Calculated properties

Formula & Symmetry & Case & measured & Functional & Remark & Mean atomic volume [Å³ per atom] \\
\hline
Pb$_2$ZrTiO$_6$ & No. 99 & +2.4% biaxial strain parallel to (001) & - & PET-OMat-S (machine-learned potential) & - & 14 \\
CaCdCo4O8 & F-43m & - & - & SevenNet-0 (machine-learned potential) & - & 11 \\
MgNiO$_2$ & No. 12 & -0.75% biaxial strain parallel to (001) & - & PET-OMat-S (machine-learned potential) & - & 9 \\
YCoTeSe & P3m1 & - & - & PET-OMat-S (machine-learned potential) & doubtful: it relaxed to a cell whose proportions differ from the given one's by over 8% & 24 \\
sinoite (Si$_2$N$_2$O) & - & - & volume = 11.82 Å³/atom (diffraction) & PBE & - & 12 \\
rock-salt ScN & No. 225 & +1.5% biaxial strain parallel to (001) & unstrained ScN (Fm-3m): volume = 10.94 Å³/atom (diffraction) & LDA & - & 11 \\
ZrCd$_2$ & No. 139 & -3% biaxial strain parallel to (001) & - & PBEsol & - & 20 \\
GeSi2 & P-3m1 & +1.2% biaxial strain in the (0001) plane & - & Tersoff (force field) & - & 21 \\
LaI$_2$ & No. 139 & - & volume = 35.81 Å³/atom (diffraction) & vdW-DF-cx & - & 34 \\
GeSnSSe & No. 160 & - & - & PBE & - & 24 \\
1T-SnSe2 & P-3m1 & +3% biaxial strain in the (0001) plane & unstrained SnSe2 (P-3m1): volume = 25.64 Å³/atom (diffraction) & SevenNet-0+D3(BJ) (machine-learned potential) & - & 26 \\
Mn$_4$O$_3$S$_3$ & No. 155 & - & - & PBE & - & 13 \\
AgPb$_2$Sn$_2$ & No. 37 & - & - & PBEsol & - & 27 \\
BaPbHf$_2$O$_6$ & No. 123 & at 5 GPa & - & PBE & - & 14 \\
Li$_2$HfMoO$_6$ & No. 5 & -2.4% biaxial strain parallel to (010) & - & PBE & - & 12 \\
HfZr$_3$S$_8$ & No. 121 & - & - & SevenNet-0 (machine-learned potential) & - & 21 \\